DFT results

| formula | space group | system | method | remark | result | lab value |
|---|---|---|---|---|---|---|
| gamma-TiAl | P4/mmm | +1.5% biaxial strain in the (001) plane | GGA-PBEsol | doubtful | total energy per atom referenced to zero strain 3.372 meV/atom | - |
| YScIn2N4 | I-4m2 | - | r²SCAN+rVV10 | - | calculated band gap Eg 1.56 eV | - |
| ordered Cs0.5Li0.5F | P4/mmm, #123 | - | optB88-vdW | - | atomic volume 22.1 Å³/atom | Cs0.5Li0.5F (C2/c): volume = 17.88 Å³/atom (diffraction) |
| TaTiGe2Si2 | F222, #22 | in the unit cell of HfTiGe2Si2 | GGA-PBE | - | N(E) within ~0.2 eV of EF 0.342 states/eV per atom | - |
| VWN | P4/nmm, #129 | - | PET-MAD-S 1.6 (machine-learned potential) | - | lowest optical-branch frequency at the BZ center (negative for an imaginary mode) 76.86 cm⁻¹ | - |
| antifluorite dirhodium phosphide | - | - | r²SCAN | - | electrical resistivity at 300 K 3.9 uOhm cm | - |
| SnZnO2 | I-42d | - | r²SCAN | - | calculated minimum direct band gap 0.321 eV | - |
| ZnO (zinc oxide) | F-43m, #216 | - | RPBE | - | atomic volume 12.8 Å³/atom | ZnO (P63mc): volume = 11.90 Å³/atom (293 K, diffraction) |